Calculated properties

## BiSb3Te6 (Cm, monoclinic), nanosheet, 2 layers
HSE results
calculated electronic band gap: 0.66 eV
experiment: bulk BiSb3Te6 (alloy, R-3m): band gap = 0.17 eV (FTIR absorption edge)

## ZrTiO4 (I-4m2), (100) surface, 7.7 Å film
GGA-PBEsol results
calculated electronic band gap: 2.91 eV
experiment: bulk ZrTiO4 (alloy, Pbcn): band gap = 3.65 eV (diffuse reflectance at room temperature)

## CsCl-type CsAu (Pm-3m), (110) surface, 12.4 Å film
HSE06@PBE results
calculated electronic band gap: 1.71 eV
experiment: bulk CsAu (Pm-3m): band gap = 2.5 eV

## In4N3Br2Cl (Cm)
SCAN results
calculated electronic band gap: 0.24 eV

## SrSbSe3 (R-3, rhombohedral), nanosheet, 1 layer
HSE06@PBE results
calculated electronic band gap: 2.11 eV

## chalcopyrite cadmium tin arsenide
SCAN results
calculated electronic band gap: 0.00 eV
experiment: band gap = 0.26 eV

## Ga2Al2P3As (R3m), (11-20) surface, 3.9 Å film
LDA results
calculated electronic band gap: 1.95 eV

## Nb2TaCN2 (I4mm), (110) surface, 4.4 Å film
GGA-PBEsol results
calculated electronic band gap: 0.00 eV